Simulation summary

tetragonal PbSnTe$_2$ [P4/mmm, tetragonal], ε_[100] = +0.75%, uniaxial by DFT-PBEsol → lattice parameter c 6.370 angstrom, ρ 7.444 g/cm^3, average nearest-neighbor distance ⟨d$_{NN}$⟩ 3.185 angstrom, shortest Sn nearest-neighbour distance 3.185 angstrom, distance from tin to the furthest atom in its first coordination sphere 3.190 angstrom, mean transverse strain ε$_{trans}$ -0.230 %
InGa2P3 [I-4m2], -3.6% uniaxial strain along [100] by DFT-r2SCAN → lattice parameter c 17.16 angstrom, ρ 4.458 g/cm^3, average nearest-neighbor distance ⟨d$_{NN}$⟩ 2.380 angstrom, shortest P nearest-neighbour distance 2.346 angstrom, distance from phosphorus to the furthest atom in its first coordination sphere 2.519 angstrom, mean transverse strain ε$_{trans}$ 0.830 %
trigonal AuGaSe$_2$ [P3m1, trigonal], at 3 GPa by DFT-PBE (remark: doubtful) → lattice parameter c 6.639 angstrom
hexagonal AlGaNAs [P$\bar{6}$m2, hexagonal] by PBE+D3(BJ) (remark: doubtful) → lattice parameter c 6.700 angstrom
GaBNSb [P-6m2] by r²SCAN+D3(BJ) (remark: doubtful) → lattice parameter c 7.233 angstrom
TaCu [C2/m], -1.5% uniaxial strain along [100] by DFT-PBEsol (remark: doubtful) → lattice parameter c 6.676 angstrom, shortest Ta nearest-neighbour distance 2.502 angstrom, distance from tantalum to the furthest atom in its first coordination sphere 3.101 angstrom
rhombohedral NiO [R$\bar{3}$m, rhombohedral], ε_[11$\bar{2}$0] = -1.5%, uniaxial by DFT-PBEsol → lattice parameter c 7.140 angstrom, ρ 7.121 g/cm^3, average nearest-neighbor distance ⟨d$_{NN}$⟩ 2.054 angstrom, shortest Ni nearest-neighbour distance 2.054 angstrom, distance from nickel to the furthest atom in its first coordination sphere 2.064 angstrom, mean transverse strain ε$_{trans}$ 0.566 % [expt.: unstrained NiO (bunsenite, rhombohedral, R-3m): a = 2.955, c = 7.227 Å (hexagonal axes); unstrained NiO (trigonal, R-3m): density = 6.79 g/cm³ (296 K, X-ray density)]
hexagonal RhCo [P$\bar{6}$m2, hexagonal], (10$\bar{1}$0) plane strained biaxially by +1.2% by DFT-PBEsol → lattice parameter c 4.187 angstrom, ρ 10.76 g/cm^3, average nearest-neighbor distance ⟨d$_{NN}$⟩ 2.582 angstrom, shortest Rh nearest-neighbour distance 2.582 angstrom, distance from rhodium to the furthest atom in its first coordination sphere 2.651 angstrom, perpendicular strain ε$_⊥$ along the (10$\bar{1}$0) normal -0.818 %
trigonal ordered ZrS0.5Se0.5Te [P3m1] by PBE+D3(BJ) (remark: doubtful) → lattice parameter c 25.07 angstrom
rhombohedral Ge$_5$Si$_9$ [R3m, rhombohedral], (10$\bar{1}$0) plane strained biaxially by -1% by DFT-PBEsol → lattice parameter c 66.08 angstrom, ρ 3.544 g/cm^3, average nearest-neighbor distance ⟨d$_{NN}$⟩ 2.358 angstrom, shortest Ge nearest-neighbour distance 2.373 angstrom, distance from germanium to the furthest atom in its first coordination sphere 2.429 angstrom, perpendicular strain ε$_⊥$ along the (10$\bar{1}$0) normal 0.548 %
CdZnO2 [P-4m2], -1.5% uniaxial strain along [100] by DFT-PBE → lattice parameter c 5.024 angstrom, ρ 6.040 g/cm^3, average nearest-neighbor distance ⟨d$_{NN}$⟩ 2.062 angstrom, shortest Cd nearest-neighbour distance 2.215 angstrom, distance from cadmium to the furthest atom in its first coordination sphere 2.216 angstrom, mean transverse strain ε$_{trans}$ 0.543 %
rhombohedral Pb$_2$SSe [R$\bar{3}$m, rhombohedral], (10$\bar{1}$0) plane strained biaxially by +1.2% by DFT-PBE → lattice parameter c 21.41 angstrom, ρ 7.540 g/cm^3, average nearest-neighbor distance ⟨d$_{NN}$⟩ 3.038 angstrom, shortest Se nearest-neighbour distance 3.103 angstrom, distance from selenium to the furthest atom in its first coordination sphere 3.113 angstrom, perpendicular strain ε$_⊥$ along the (10$\bar{1}$0) normal -1.054 %
tetragonal NbN [I4$_1$md, tetragonal], (100) plane strained biaxially by -2% by DFT-PBE → lattice parameter c 10.12 angstrom, ρ 8.377 g/cm^3, average nearest-neighbor distance ⟨d$_{NN}$⟩ 2.208 angstrom, shortest N nearest-neighbour distance 2.207 angstrom, distance from nitrogen to the furthest atom in its first coordination sphere 2.249 angstrom, perpendicular strain ε$_⊥$ along the (100) normal 0.887 % [expt.: unstrained NbN (cubic, Fm-3m): density = 8.47 g/cm³ (298 K)]
RbLaS2 [#166], -2.4% biaxial strain in the (10-10) plane by DFT-r2SCAN → lattice parameter c 22.42 angstrom, ρ 4.006 g/cm^3, average nearest-neighbor distance ⟨d$_{NN}$⟩ 3.003 angstrom, shortest La nearest-neighbour distance 2.896 angstrom, distance from lanthanum to the furthest atom in its first coordination sphere 2.929 angstrom, perpendicular strain ε$_⊥$ along the (10$\bar{1}$0) normal 1.606 % [expt.: unstrained RbLaS2 (R-3m): a = 4.296, c = 22.93 Å (293 K, diffraction)]
trigonal Ga$_2$TeSe [P3m1, trigonal], ε_[11$\bar{2}$0] = -0.8%, uniaxial by PBE+D3(BJ) → lattice parameter c 32.47 angstrom, ρ 5.306 g/cm^3, average nearest-neighbor distance ⟨d$_{NN}$⟩ 2.514 angstrom, shortest Ga nearest-neighbour distance 2.438 angstrom, distance from gallium to the furthest atom in its first coordination sphere 2.642 angstrom, mean transverse strain ε$_{trans}$ 0.186 %
tetragonal Sc$_3$Ta$_3$Cd$_2$ [P$\bar{4}$m2, tetragonal], (100) plane strained biaxially by +2% by DFT-PBE → lattice parameter c 8.666 angstrom, ρ 9.114 g/cm^3, average nearest-neighbor distance ⟨d$_{NN}$⟩ 2.981 angstrom, shortest Ta nearest-neighbour distance 2.919 angstrom, distance from tantalum to the furthest atom in its first coordination sphere 3.238 angstrom, perpendicular strain ε$_⊥$ along the (100) normal -2.180 %